When Ca2H3PO6 (P-62m, No. 189) (+3.6% uniaxial strain along [0001]) is calculated with DFT (r2SCAN), the V/N is 11 Å3/atom.
We ran DFT (PBE) on YScIn2N4 (P1, No. 1) and found that its V/N is 13 Å3/atom.
Experimentally, BaPbO3 (C2/m) has a volume of 15.47 Å³/atom (diffraction). When cubic barium metaplumbate (Pm-3m, No. 221) is calculated with DFT (PBEsol), the V/N is 16 Å3/atom.
We ran PET-OMat-S (machine-learned potential) on Y2TaNbO8 (Immm, No. 71) (at 5 GPa) and found that its V/N is 13 Å3/atom.
When FeNiB (Ima2, No. 46) (at 4 GPa) is calculated with DFT (PBEsol), the V/N is 9 Å3/atom.
As measured, GeS (Pnma) has a volume of 20.48 Å³/atom (diffraction). When rock-salt GeS (Fm-3m) is calculated with DFT (LDA), the V/N is 19 Å3/atom.
When Cs3LaI3Br3 (R3m, No. 160) (at 1 GPa) is calculated with PET-OMAD-S (machine-learned potential), the V/N is 47 Å3/atom.
When BeNi (Pm-3m) (+0.8% biaxial strain in the (001) plane) is calculated with DFT (PBEsol), the V/N is 9 Å3/atom.
Measurements on HgF (I4/mmm) find a volume of 18.25 Å³/atom (diffraction). We ran r2SCAN+D3(BJ) on HgF (mercurous fluoride) (P63mc, No. 186) and found that its V/N is 17 Å3/atom.
We ran DFT (PBE) on YMnSi (P4/nmm, No. 129) and found that its V/N is 18 Å3/atom.
We ran DFT (PBE) on CoNiCuSn (P21/m, No. 11) and found that its V/N is 13 Å3/atom.
We ran DFT (PBEsol) on Ba2SrSn3O9 (P4/mmm) (+1.5% biaxial strain in the (001) plane) and found that its V/N is 14 Å3/atom.
We ran PET-OMat-S (machine-learned potential) on FeCo2NiB4 (Pm) and found that its V/N is 8 Å3/atom.
As measured, SnTe (Fm-3m) has a volume of 31.55 Å³/atom (diffraction). When rock-salt tin telluride is calculated with DFT (PBEsol), the V/N is 31 Å3/atom.
When BAlN2 (Cm, No. 8) is calculated with DFT (PBEsol), the V/N is 8 Å3/atom.
We ran PET-MAD-S 1.6 (machine-learned potential) on Zr2N2O (I4/mmm, No. 139) (at 1.5 GPa) and found that its V/N is 18 Å3/atom.